crystal & symmetry & case & functional & remark & result & experiment \\
\hline
luzonite AsCu$_3$S$_4$ & - & - & HSEsol & - & V/N 17.8 Å3/atom & AsCu3S4 (Pmn21): volume = 18.27 Å³/atom (diffraction) \\
KThPt4 & R32 & - & DFT-r2SCAN & - & computed bandgap energy 0.00 eV & - \\
lanthanum cadmium antimonide (LaCdSb$_2$) & P4/nmm, tetragonal & - & r2SCAN+rVV10 & - & magnetic moment 0.00 μ_B/atom & - \\
NiO$_{28}$PTi$_7$V$_7$ & P1, triclinic & - & DFT-HSE06 & - & ΔE$_f$ -2.84 eV atom⁻¹ & - \\
barium titanium gallium oxide (BaTi$_{10}$Ga$_{26}$O$_5$) & I4/mmm, tetragonal & - & DFT-r2SCAN & - & magnetic moment 0.00 μ_B/atom & - \\
intermetallic Rh$_5$Pd$_3$Sn$_2$ & R$\bar{3}$m, rhombohedral & - & DFT-r2SCAN & the magnetic order is undecided & maximum magnetic moment on an individual atom 0.32 Bohr magnetons; magnetisation μ$_{0M}$ 0.05 T; spin polarization ratio at the Fermi energy (absolute value) 15 % & - \\
barium cadmium zirconium oxide (Ba$_2$CdZrO$_5$) & Ima2, orthorhombic & - & DFT-r2SCAN & - & modulus of elasticity in shear 48 GPa; Young's modulus of elasticity 126 GPa & - \\
As$_7$Cr$_8$GeO$_{48}$PaSn$_7$ & Cmm2, orthorhombic & - & r2SCAN+U & the magnetic order is undecided & maximum magnetic moment on an individual atom 2.45 Bohr magnetons; magnetisation μ$_{0M}$ 0.09 T; FM stabilisation energy against the most favourable competing order -1 meV per magnetic atom & - \\
Ag$_2$O$_7$Sb$_2$ & Fd$\bar{3}$m, cubic & - & DFT-r2SCAN & - & D$_{calc}$ 6.99 g/cc; energy relative to competing phases 23 meV per atom; cohesive energy per atom 3.79 eV atom⁻¹; density of states at the Fermi energy 0.32 per eV per atom & - \\
calcium cobalt aluminum oxide (CaCoAlO$_4$) & Pnma, orthorhombic & (1 0 1) surface plane, spin-paired calculation & DFT-r2SCAN & - & γ$_{surf}$ 1.74 J m⁻² & - \\
C$_2$CaMgO$_6$ & P$\bar{4}$n2, tetragonal & - & DFT-r2SCAN & - & magnetic moment 0.00 μ_B/atom & - \\
Be$_3$In$_2$O$_{18}$Si$_6$ & P6/mcc, hexagonal & - & DFT-HSE06 & - & computed bandgap energy 5.90 eV & - \\
C$_8$CdHf$_4$Nb$_6$Sn$_4$ & P2/m, monoclinic & - & DFT-r2SCAN & - & magnetic moment 0.00 μ_B/atom & - \\
ISbZn$_2$ & I$\bar{4}$2d, tetragonal & - & r2SCAN+rVV10 & - & V/N 30.4 Å3/atom & - \\
silver iridium sulfide (AgIrS$_2$) & P2$_1$/m, monoclinic & start: r²SCAN & G0W0@r2SCAN & - & smallest vertical quasi-particle gap at the G₀W₀ level with an r²SCAN reference 1.81 eV; energy of the minimum direct gap above E$_g$ in r²SCAN-based G₀W₀ 0.23 eV & - \\
NaCaMgZrCo3Si3 & P4mm & - & r2SCAN+rVV10 & - & modulus of elasticity in shear 37 GPa; Young's modulus of elasticity 88 GPa & - \\
Ru8PdZn7Sb8 & Fm-3m & (111) surface & r2SCAN+rVV10 & - & γ$_{surf}$ 1.61 J m⁻² & - \\
C$_3$K$_2$O$_6$Zr$_6$ & P$\bar{3}$1m, trigonal & - & DFT-r2SCAN & - & computed bandgap energy 0.00 eV & - \\
BeZn2Si3As6 & Fdd2 & - & a fit to the RPA's screening (on r2SCAN's bands) & - & screening parameter 1.22 Å⁻¹ & - \\
Ca$_2$STe & P6$_3$/mmc, hexagonal & - & DFT-HSE06 & - & computed minimum vertical gap between the valence and conduction bands 3.09 eV; bandgap calculated with spin–orbit coupling (SOC) 1.85 eV & - \\
F$_{36}$MgPt$_6$Sr$_4$Zn & P$\bar{1}$, triclinic & - & r2SCAN0 & - & computed bandgap energy 5.76 eV & - \\
Bi3Te2S & P-3m1 & - & r2SCAN+rVV10 & - & D$_{calc}$ 7.82 g/cc; energy relative to competing phases 53 meV per atom; cohesive energy per atom 2.85 eV atom⁻¹ & density = 8.13 g/cm³ (sulphotsumoite, calculated from cell, X-ray) \\
NdNi4Si & Cmmm & (110) surface & RPBE & - & E$_{ad}$ of N using RPBE -0.75 eV & - \\
AsClLa$_4$O$_8$Si$_2$ & P2$_1$/m, monoclinic & (1 0 0) surface plane & r2SCAN+rVV10 & about 0.7 eV less on a face of like energy & ionization potential (semilocal DFT) 4.23 eV; electron affinity E$_{ea}$ calculated with a semilocal XC functional 1.85 eV & - \\
Al$_{23}$GdGeO$_{48}$Si$_5$ & Pm, monoclinic & - & DFT-r2SCAN & the magnetic order is undecided & maximum magnetic moment on an individual atom 6.79 Bohr magnetons; magnetisation μ$_{0M}$ 0.11 T; FM stabilisation energy against the most favourable competing order 0.0 meV per magnetic atom & - \\
La2Zr2O7 & Fd-3m & - & DFT-HSE06 & - & computed minimum vertical gap between the valence and conduction bands 5.65 eV; bandgap calculated with spin–orbit coupling (SOC) 5.62 eV; D$_{calc}$ 6.06 g/cc; energy relative to competing phases -54 meV per atom & density = 5940 kg/m³, or 5.94 g/cm³ \\
molybdenum oxide (MoO$_3$) & R3c, rhombohedral & (21$\bar{3}$1) surface plane & r2SCAN+U & - & γ$_{surf}$ 0.62 J m⁻² & - \\
hafnium tantalum niobium carbide (HfTaNbC$_3$) & Imm2, orthorhombic & - & DFT-PBEsol & - & ΔE$_f$ -0.78 eV atom⁻¹ & - \\
CoAl3 & Cmcm & no spin & DFT-r2SCAN & - & compression modulus 134 GPa & - \\
barium strontium carbide (BaSrC$_3$) & Cm, monoclinic & temperature: 300, carriers: electrons, doping: 19 & r2SCAN's bands with HSE06's correction to the gap (with spin-orbit coupling) & - & bandgap calculated with spin–orbit coupling (SOC) 1.00 eV & - \\
nickel iridium antimonide (NiIrSb$_2$) & P$\bar{3}$m1, trigonal & - & optB86b-vdW & - & D$_{calc}$ 11.05 g/cc; energy relative to competing phases 39 meV per atom; density of states at the Fermi energy 0.44 per eV per atom & - \\
neodymium copper chloride (NdCuCl$_4$) & I4$_1$/a, tetragonal & - & r2SCAN+rVV10 & 4f moments left out & magnetic moment 0.00 μ_B/atom & - \\